Calculated properties

Task: estimate the PBEsol+DMFT result for tetragonal Al₃Mo₂ (#139) (under 4.5 GPa).
Answer: largest lasting moment of a d shell in the paramagnet 0.095 μB, largest instantaneous moment of a d shell 1.736 μB and mass enhancement of the quasiparticles 1.105

Q: What does PBEsol give for tetragonal Al₂Nb₅W (#115)?
A: The volume is 16.7 Å³ per atom.

Task: estimate the r2SCAN result for cubic AuCu₄U (#216).
Answer: density of states within about 0.2 eV of the Fermi level 1.315 states/eV per atom, spin polarisation near the Fermi level 60.34 % and largest spin moment on one atom 2.057 μB

Q: What does PBEsol give for ZnBeSeTe (P3m1)?
A: The volume is 22.3 Å³ per atom.

Q: What does rev-vdW-DF2 give for monoclinic Hf₃S₅Se (#8) (shear strain of +2.25% between the [010] and [100] directions)?
A: The theoretical band gap is 0.76 eV.
As measured, unstrained Hf3S5Se (alloy, P-3m1) has a band gap of 1.73 eV (300 K, optical absorption edge).

Task: estimate the PBEsol result for monoclinic P₈SiSn₃Zn₄ (#5).
Answer: mean electron effective mass 0.32 electron masses

Task: estimate the HSE06 result for Ti6Ga2O (Fm-3m).
Answer: lowest optical phonon at the zone centre (negative if imaginary) 161.7 cm⁻¹

Task: estimate the revTPSS result for tetragonal AlCoNi₅ (#107).
Answer: density of states within about 0.2 eV of the Fermi level 1.147 states/eV per atom, spin polarisation near the Fermi level -66.08 % and largest spin moment on one atom 1.777 μB